DFT results

When the (11-20) surface of In2Al2PAs3 (P3m1) (4.1 Å film) is calculated with HSE, the electron affinity is 3.37 eV.
We ran HSE on a (001)-cut slab of Au6Cu5In (t_film ≈ 13 Å, surface ∥ parent {110}_cubic) and found that its density of states within about 0.2 eV of the Fermi level is 0.214 states/eV per atom.
When Fe5Ga3 (Cmmm, #65) is calculated with PBEsol+DMFT, the largest lasting moment of a d shell in the paramagnet is 1.736 μB and the largest instantaneous moment of a d shell is 2.296 μB.
We ran r²SCAN on the (101) surface of YScSn (P4/nmm) (7.7 Å film) and found that its surface energy is 1.45 J/m².
We ran rVV10 on a Sb-for-Se substitution (site 1 of 3) in SeS (P1, #1) (substituted fraction x = 1/12) and found that its lattice constant a is 4.167 Å, its lattice constant b is 4.205 Å, its lattice constant c is 9.846 Å, its mean distance from the doped site to its 2 nearest neighbours is 2.647 Å and its change in volume per atom is 0.361 %.
We ran GGA-PBEsol on Sc3Ag2Ga4(0 0 1) (C2/m, #12) (thickness t = 14.5 Å) and found that its surface energy is 1.21 J/m².
We ran WC on the (110) surface of Heusler HfNi2Al (Fm-3m) (6.4 Å film) and found that its work function is 3.70 eV.
When a Co-for-Ru substitution in RuI3 (P63/mcm, #193) (substituted fraction x = 1/6) is calculated with r²SCAN (remark: doubtful: it includes the strain energy of another functional's geometry), the substitution energy is -0.31 eV.
We ran r²SCAN+SOC on a neutral N vacancy (site 3 of 4) in TaNb4CN4 (I4mm, #107) (50-atom simulation cell) (remark: doubtful: the average over energy may be far from the value at the Fermi level itself, and can even change the other way) and found that its density of states within about 0.4 eV of the Fermi level is 0.348 states/eV per atom.
When Ru2Ir3Co2(1 0 0) (C2/m, #12) (thickness t = 8.7 Å) is calculated with vdW-DF2 (remark: doubtful: it includes the strain energy of another functional's geometry), the surface energy is 2.06 J/m².
We ran PET-OMAD-S (machine-learned potential) on HfNb3Mo2N6 (P3m1, #156) and found that its shear modulus (Hill average) is 152.4 GPa, its Young's modulus (Hill average) is 391.2 GPa, its elastic constant C11 is 488.0 GPa, its elastic constant C12 is 202.5 GPa, its elastic constant C13 is 205.0 GPa and its elastic constant C33 is 504.0 GPa.
We ran GGA-PBEsol on a neutral Pd vacancy (site 1 of 5) in Y3TaPd12 (P4/mmm) (32-atom cell) and found that its density of states within about 0.4 eV of the Fermi level is 0.255 states/eV per atom.
When L10 FeNi is calculated with GGA-PBEsol, the lattice constant a is 2.466 Å, the lattice constant c is 3.534 Å, the density is 8.848 g/cm³, the mean distance to the nearest neighbour is 2.466 Å and the shortest distance between two atoms is 2.466 Å. Measurements on it find a = 2.533, c = 3.582 Å (tetrataenite, tetraauricupride type, primitive tetragonal cell, Z=1). Measurements on FeNi (tetrataenite, P4/mmm) find a density of 8.28 g/cm³.
We ran HISS on RbAgH2Br4(0 1 0) (I222, #23) (thickness t = 12.1 Å) and found that its electron affinity is 2.31 eV.
We ran GGA-PBEsol on a Sn-for-Nb substitution (site 1 of 2) in Nb2WMo4 (R3m, #160) (substituted fraction x = 1/8) and found that its density of states within about 0.4 eV of the Fermi level is 0.551 states/eV per atom.
We ran HSE12s on K2Ag2GeS4(0 0 1) (Fddd, #70) (thickness t = 20.7 Å) and found that its calculated band gap is 3.10 eV.
We ran r²SCAN+SOC on an Al-for-In substitution (site 1 of 2) in YZnIn6 (P4/mmm, #123) (substituted fraction x = 1/24) (remark: doubtful: it includes the strain energy of another functional's geometry) and found that its substitution energy is 0.37 eV.
When UPtAl(10-10) (P-62m, #189) (thickness t = 5.9 Å) is calculated with DFT-LDA, the density of states within about 0.2 eV of the Fermi level is 3.006 states/eV per atom, the spin polarisation near the Fermi level is 66.99 % and the largest spin moment on one atom is 2.246 μB.
When Y2RhNiAl(1 0 0) (Imm2, #44) (thickness t = 6.2 Å) is calculated with DFT-LDA, the calculated band gap is 0.00 eV.
When a (100)-cut slab of Fe2Pd8Ag (about 13 Å thick, orientation given in the ordered crystal's axes, with ruthenium in place of the outermost iron) is calculated with HSE, the work function is 4.35 eV.
We ran GGA-PBEsol on a neutral B vacancy (site 1 of 2) in Ca4PrB3O10 (Cm, #8) (36-atom simulation cell) and found that its mean outward shift of the defect site's first shell of neighbours is -0.056 Å and its largest shift of a host atom is 0.647 Å.
We ran HSE on Ag8Si3GeS12 (P1) and found that its formation energy is -0.43 eV per atom.
We ran DFT-LDA on a neutral As vacancy (site 1 of 4) in In4Al3As4Sb3 (R3m, #160) (42 atoms per supercell, pure elements as reference) (remark: doubtful: it includes the strain energy of another functional's geometry) and found that its formation energy is 2.23 eV.
When β-MgMoO4 (C2/m, #12) is calculated with HLE17, the onset of strong absorption (10 per μm) is 3.967 eV, the reflectance at 589 nm is 13.05 %, the refractive index at 589 nm is 2.131, the extinction coefficient at 589 nm is 0.000, the refractive index at 193 nm is 1.950 and the extinction coefficient at 193 nm is 0.689. Experiment gives MgMoO4 (C2/m) a refractive index of 1.83 (powder, at 589 nm, middle principal value, grain immersion in white light).
We ran HISS on Sr2CuO2ClI(1 0 0) (I4mm, #107) (thickness t = 4.0 Å) and found that its work function is 5.55 eV.
When BaSrCuAsO (Pm, #6) is calculated with r²SCAN+rVV10, the volume is 22.5 Å³ per atom.
We ran r²SCAN on SrMgGa4 (P6/mmm, #191) and found that its calculated band gap is 0.00 eV.
We ran r²SCAN on CsPO2H2(1 0 0) (Pnma, #62) (thickness t = 12.7 Å) and found that its calculated smallest direct gap is 5.652 eV.
When HfSe2 (C2/m, #12) is calculated with AK13, the hole mass (harmonic mean over directions) is 0.368 m_e.
When a neutral Te vacancy (next to 3 Cd and 1 Hg) in Cd5HgSe4Te2 (Cm, #8) (36 atoms per supercell, pure elements as reference) is calculated with GGA-PBEsol, the formation energy is 1.70 eV.
When Mo6PtAg (Pm-3, #200) is calculated with BEEF-vdW, the density of states within about 0.4 eV of the Fermi level is 0.974 states/eV per atom.
We ran PET-OMAD-S (machine-learned potential) on the (11-20) surface of CdAlAsSe (R3m) (4.1 Å film) and found that its surface energy is 0.45 J/m².